Within r²SCAN+D4, Ta3SiTe6 (space group Pnma) is found to have a volume per atom of 26 Å3/atom.

Within r²SCAN+rVV10, Ga2SiSe (space group No. 122) is found to have a volume per atom of 23 Å3/atom.

Cu3O2 (space group No. 166) was studied in r²SCAN, where its volume per atom equals 13 Å3/atom.

Within r²SCAN, Mo2OsB2 (space group Pnnm) is found to have a volume per atom of 11 Å3/atom.

Within HSEsol, Ag8MnAl7Te16 (space group No. 82) is found to have a volume per atom of 30 Å3/atom.

BiNbO4 (space group I41/a) was studied in r²SCAN+rVV10, where its volume per atom equals 13 Å3/atom. In the lab, BiNbO4 (P-1) shows a volume of 13.55 Å³/atom (diffraction).

Within r²SCAN, LaPd3Pt2 (space group No. 65) is found to have a volume per atom of 18 Å3/atom.

K3AgF6 (space group No. 14) was studied in r²SCAN, where its volume per atom equals 17 Å3/atom.

AgCuCdSiTe4 (space group No. 82) was studied in HSE06+D3, where its volume per atom equals 28 Å3/atom.

Ca6Pd5 (space group No. 71) was studied in r²SCAN, where its volume per atom equals 24 Å3/atom.

Within r²SCAN+rVV10, RbLi2PSe4 (space group No. 121) is found to have a volume per atom of 25 Å3/atom.

K2CuNbSe4 (space group Fddd) was studied in r²SCAN, where its volume per atom equals 30 Å3/atom.

CdGaSbTe (space group No. 160) was studied in r²SCAN+rVV10, where its volume per atom equals 31 Å3/atom.

YFe2Si2 (space group No. 139) was studied in r²SCAN, where its volume per atom equals 16 Å3/atom.

Ag3MnF7 (space group No. 128) was studied in r²SCAN+rVV10, where its volume per atom equals 13 Å3/atom.

In4AsP3 (space group Amm2) was studied in r²SCAN+rVV10, where its volume per atom equals 26 Å3/atom.